Computed values

Crystal & Symmetry & System & Method & Result & measured \\
\hline
TaTe$_3$Se & Ama2 & - & DFT-PBEsol & shear modulus (Hill average) 23.02 GPa; Young's modulus (Hill average) 58.39 GPa; Poisson's ratio (Hill average) 0.268; longitudinal speed of sound in a polycrystal 3.033 km/s; transverse speed of sound in a polycrystal 1.706 km/s; elastic Debye temperature 188.4 K & - \\
K$_2$AlGaS$_4$ & C2 & - & DFT-r2SCAN & shear modulus (Hill average) 6.64 GPa; Young's modulus (Hill average) 17.63 GPa; Poisson's ratio (Hill average) 0.329; longitudinal speed of sound in a polycrystal 3.547 km/s; transverse speed of sound in a polycrystal 1.792 km/s & - \\
CaTiCl$_6$ & R$\bar{3}$ & - & DFT-PBEsol & shear modulus (Hill average) 12.30 GPa; Young's modulus (Hill average) 30.27 GPa; elastic constant C11 32.99 GPa; elastic constant C12 5.20 GPa; elastic constant C13 14.31 GPa & - \\
Be$_4$OsGe & F$\bar{4}$3m & - & MACE-MPA-0 (machine-learned potential) & shear modulus (Hill average) 108.1 GPa; Young's modulus (Hill average) 290.0 GPa; elastic constant C11 485.2 GPa; elastic constant C12 215.6 GPa; elastic constant C44 93.17 GPa; Poisson's ratio (Hill average) 0.342 & - \\
Ca$_4$AsSe$_2$Cl & I4/mmm & - & DFT-r2SCAN & shear modulus (Hill average) 31.86 GPa; Young's modulus (Hill average) 77.64 GPa; elastic constant C11 112.8 GPa; elastic constant C12 19.01 GPa; elastic constant C13 18.80 GPa & - \\
Ba$_2$RuCdN & P4/mmm & lattice parameters set to Ba$_2$RuZnN values & SevenNet-0 (machine-learned potential) & shear modulus (Hill average) 17.66 GPa; Young's modulus (Hill average) 47.55 GPa; elastic constant C11 66.74 GPa; elastic constant C12 22.49 GPa; elastic constant C13 35.72 GPa; elastic constant C33 209.7 GPa & - \\
PdCo$_6$ & C2/m & - & PET-OMat-S (machine-learned potential) & shear modulus (Hill average) 85.34 GPa; Young's modulus (Hill average) 221.1 GPa; Poisson's ratio (Hill average) 0.296; longitudinal speed of sound in a polycrystal 5.588 km/s; transverse speed of sound in a polycrystal 3.010 km/s; elastic Debye temperature 442.1 K & - \\
MoC & P6$_3$/mmc & lattice parameters set to MoN values & PET-OMat-S (machine-learned potential) & shear modulus (Hill average) 240.7 GPa; Young's modulus (Hill average) 600.8 GPa; Poisson's ratio (Hill average) 0.248; longitudinal speed of sound in a polycrystal 9.001 km/s; transverse speed of sound in a polycrystal 5.211 km/s; elastic Debye temperature 796.3 K & unstrained MoC (phase not stated): Poisson's ratio = 0.2038 (298 K, sample density 7.60 g/cm3, not fully dense), Debye temperature = 620 K \\
SnP & P$\bar{3}$m1 & - & rev-vdW-DF2 & shear modulus (Hill average) 26.58 GPa; Young's modulus (Hill average) 65.95 GPa; elastic constant C11 100.6 GPa; elastic constant C12 30.18 GPa; elastic constant C13 24.01 GPa; elastic constant C33 48.85 GPa & - \\
Pb$_3$Sn$_2$Se$_2$Te$_3$ & C2/m & - & DFT-PBEsol & shear modulus (Hill average) 29.03 GPa; Young's modulus (Hill average) 72.65 GPa; Poisson's ratio (Hill average) 0.251; longitudinal speed of sound in a polycrystal 3.381 km/s; transverse speed of sound in a polycrystal 1.948 km/s; elastic Debye temperature 206.4 K & - \\
La$_3$Co$_2$N$_6$ & I4/mmm & - & PET-OMat-S (machine-learned potential) & shear modulus (Hill average) 42.65 GPa; Young's modulus (Hill average) 116.3 GPa; elastic constant C11 209.1 GPa; elastic constant C12 116.4 GPa; elastic constant C13 89.20 GPa; elastic constant C33 273.5 GPa & - \\
1T-SnSe$_2$ & P$\bar{3}$m1 & - & rVV10 & shear modulus (Hill average) 16.53 GPa; Young's modulus (Hill average) 42.82 GPa; Poisson's ratio (Hill average) 0.295; longitudinal speed of sound in a polycrystal 3.167 km/s; transverse speed of sound in a polycrystal 1.708 km/s; elastic Debye temperature 189.2 K & Debye temperature = 180 K (1T, CdI2-type, powder, calorimetric, low-temperature heat capacity) \\
Ti$_3$Re$_4$Si & Pmmm & - & PET-OMat-S (machine-learned potential) & shear modulus (Hill average) 78.78 GPa; Young's modulus (Hill average) 212.7 GPa; Poisson's ratio (Hill average) 0.350; longitudinal speed of sound in a polycrystal 5.136 km/s; transverse speed of sound in a polycrystal 2.469 km/s; elastic Debye temperature 337.2 K & - \\
Cr$_4$Al$_{23}$ & P6$_3$/mmc & - & SevenNet-0 (machine-learned potential) & shear modulus (Hill average) 20.88 GPa; Young's modulus (Hill average) 58.12 GPa; elastic constant C11 119.3 GPa; elastic constant C12 74.81 GPa; elastic constant C13 72.23 GPa; elastic constant C33 130.2 GPa & - \\
Sc$_6$Ag$_2$Ga$_3$Sn & I4mm & - & MACE-MPA-0 (machine-learned potential) & shear modulus (Hill average) 21.78 GPa; Young's modulus (Hill average) 59.07 GPa; elastic constant C11 107.8 GPa; elastic constant C12 28.94 GPa; elastic constant C13 66.68 GPa; elastic constant C33 78.31 GPa & - \\
Nb$_5$CN$_4$ & R$\bar{3}$m & - & SevenNet-0 (machine-learned potential) & shear modulus (Hill average) 59.69 GPa; Young's modulus (Hill average) 166.4 GPa; elastic constant C11 338.4 GPa; elastic constant C12 209.0 GPa; elastic constant C13 233.2 GPa; elastic constant C33 323.7 GPa & - \\
MgHg3STe3 & Pmm2 & - & PET-OMAD-S (machine-learned potential) & shear modulus (Hill average) 12.08 GPa; Young's modulus (Hill average) 33.06 GPa; Poisson's ratio (Hill average) 0.368; longitudinal speed of sound in a polycrystal 2.895 km/s; transverse speed of sound in a polycrystal 1.324 km/s; elastic Debye temperature 140.9 K & - \\
Cu$_2$MnSiSSe$_3$ & Cm & lattice parameters set to Cu$_2$CdSiSSe$_3$ values & PET-OMat-S (machine-learned potential) & shear modulus (Hill average) 25.42 GPa; Young's modulus (Hill average) 65.78 GPa; Poisson's ratio (Hill average) 0.294; longitudinal speed of sound in a polycrystal 4.399 km/s; transverse speed of sound in a polycrystal 2.376 km/s; elastic Debye temperature 281.4 K & - \\
Ti$_7$CoCu$_8$ & Pmm2 & - & MACE-MPA-0 (machine-learned potential) & shear modulus (Hill average) 49.22 GPa; Young's modulus (Hill average) 131.9 GPa; Poisson's ratio (Hill average) 0.340; longitudinal speed of sound in a polycrystal 5.515 km/s; transverse speed of sound in a polycrystal 2.719 km/s; elastic Debye temperature 376.5 K & - \\
TaV2C & Cmcm & - & MACE-MPA-0 (machine-learned potential) & shear modulus (Hill average) 80.57 GPa; Young's modulus (Hill average) 215.3 GPa; Poisson's ratio (Hill average) 0.336; longitudinal speed of sound in a polycrystal 5.657 km/s; transverse speed of sound in a polycrystal 2.809 km/s; elastic Debye temperature 410.1 K & - \\
VPdPt & Fmm2 & - & PET-OMat-S (machine-learned potential) & shear modulus (Hill average) 89.39 GPa; Young's modulus (Hill average) 234.2 GPa; highest zone-centre vibration of the computed cell 231.4 cm⁻¹; energy relative to the Pmmm order -3.821 meV/atom; Poisson's ratio (Hill average) 0.310; longitudinal speed of sound in a polycrystal 4.926 km/s & - \\
Li$_8$Hg & I4/mmm & - & PET-OMat-S (machine-learned potential) & shear modulus (Hill average) 8.02 GPa; Young's modulus (Hill average) 20.87 GPa; elastic constant C11 31.65 GPa; elastic constant C12 5.75 GPa; elastic constant C13 14.75 GPa; elastic constant C33 23.54 GPa & - \\
HgTeSe2 & C2/m & - & rev-vdW-DF2 & shear modulus (Hill average) 16.83 GPa; Young's modulus (Hill average) 43.10 GPa; Poisson's ratio (Hill average) 0.281; hole mass (harmonic mean over directions) 0.400 m_e & - \\
Al$_7$As$_3$Sb$_4$ & R3m & - & SevenNet-l3i5 (machine-learned potential) & shear modulus (Hill average) 21.35 GPa; Young's modulus (Hill average) 56.65 GPa; elastic constant C11 82.59 GPa; elastic constant C12 37.33 GPa; elastic constant C13 38.81 GPa; elastic constant C33 97.35 GPa & - \\